{"formula": "Ca3TiRh4Sn12", "sg": "P42/mcm", "xc": "r2SCAN", "formation energy [eV atom⁻¹]": -0.48}
{"formula": "AuTaSe", "sg": "P21/m", "case": "spin-unpolarized", "xc": "r2SCAN+rVV10", "formation energy [eV atom⁻¹]": -0.47}
{"formula": "Au2SnS4", "sg": "P-1", "case": "spin-unpolarized", "xc": "r2SCAN+rVV10", "formation energy [eV atom⁻¹]": -0.16}
{"formula": "Ba2WP3", "sg": "P-1", "xc": "r2SCAN", "formation energy [eV atom⁻¹]": -1.03}
{"formula": "Nd2CoMnO6", "sg": "C2/c", "xc": "r2SCAN+U", "formation energy [eV atom⁻¹]": -2.78}
{"formula": "Rb2TiIr3O12", "sg": "R-3m", "xc": "r2SCAN", "formation energy [eV atom⁻¹]": -1.38}
{"formula": "Ba2TaO5", "sg": "Immm", "xc": "r2SCAN", "formation energy [eV atom⁻¹]": -2.81}
{"formula": "VSbO4Se", "sg": "P1", "xc": "r2SCAN+U+rVV10", "formation energy [eV atom⁻¹]": -1.74}
{"formula": "Sc2S5", "sg": "Fmmm", "xc": "r2SCAN+rVV10", "formation energy [eV atom⁻¹]": -1.36}
{"formula": "Na5Cd2InZr2O10", "sg": "C2", "xc": "HSE06", "formation energy [eV atom⁻¹]": -2.10}
{"formula": "CoTi2Te5", "sg": "P-3m1", "xc": "r2SCAN+rVV10", "formation energy [eV atom⁻¹]": -0.61}
{"formula": "CoSe", "sg": "F-43m", "xc": "r2SCAN+rVV10", "formation energy [eV atom⁻¹]": -0.27, "measured": "CoSe (P63/mmc): formation enthalpy -14.6 kcal/mol, or -0.317 eV/atom (298 K)"}
{"formula": "MnPd4Ag", "sg": "P4/mmm", "xc": "r2SCAN", "formation energy [eV atom⁻¹]": -0.26}
{"formula": "Li2Pd5Te", "sg": "I4/mmm", "xc": "r2SCAN", "formation energy [eV atom⁻¹]": -0.45}
{"formula": "ErFeZn2", "sg": "P-1", "xc": "r2SCAN", "formation energy [eV atom⁻¹]": -0.29}
{"formula": "Zn2FeScO5", "sg": "Pmc21", "xc": "r2SCAN+U", "formation energy [eV atom⁻¹]": -2.31}
{"formula": "W2FeSn", "sg": "Pmmm", "xc": "r2SCAN", "formation energy [eV atom⁻¹]": 0.09}
{"formula": "Y4O5", "sg": "Pbca", "xc": "r2SCAN+rVV10", "formation energy [eV atom⁻¹]": -3.57}
{"formula": "Co3ZrO5", "sg": "Pc", "xc": "r2SCAN+U", "formation energy [eV atom⁻¹]": -2.08}
{"formula": "Mn2FeWO6", "sg": "P1", "xc": "r2SCAN+U", "formation energy [eV atom⁻¹]": -2.01}
{"formula": "ZnPdGa2Te5", "sg": "Pnc2", "xc": "r2SCAN+rVV10", "formation energy [eV atom⁻¹]": -0.38}
{"formula": "ScGaN2", "sg": "Pmn21", "xc": "r2SCAN", "formation energy [eV atom⁻¹]": -1.39}
{"formula": "TiSi2O5", "sg": "P-1", "xc": "r2SCAN+U", "formation energy [eV atom⁻¹]": -2.98}
{"formula": "A15 Nb3Al", "xc": "r2SCAN", "formation energy [eV atom⁻¹]": -0.22, "measured": "formation enthalpy -77 kJ/mol (powder, 298 K, Knudsen effusion vapour pressure)"}
{"formula": "MnScVO5", "sg": "C2/c", "xc": "r2SCAN+U", "formation energy [eV atom⁻¹]": -2.79}
{"formula": "Nb4Si", "sg": "R-3", "xc": "PBEsol", "formation energy [eV atom⁻¹]": -0.35}
{"formula": "NaLaRu4As4", "sg": "P4/mmm", "xc": "r2SCAN", "formation energy [eV atom⁻¹]": -0.65}
{"formula": "BaLa3O3", "sg": "R3m", "xc": "r2SCAN", "formation energy [eV atom⁻¹]": -2.48}
{"formula": "NiMoN2", "sg": "R3m", "xc": "r2SCAN", "formation energy [eV atom⁻¹]": -0.30}
{"formula": "Fe2GaAl5", "sg": "Cmmm", "case": "spin-unpolarized", "xc": "r2SCAN", "formation energy [eV atom⁻¹]": -0.20}
{"formula": "Fe3O2(BO3)", "sg": "P2/m", "xc": "r2SCAN+U", "formation energy [eV atom⁻¹]": -1.91}
{"formula": "Mn2Ga3", "sg": "I4/mmm", "xc": "r2SCAN", "formation energy [eV atom⁻¹]": -0.12}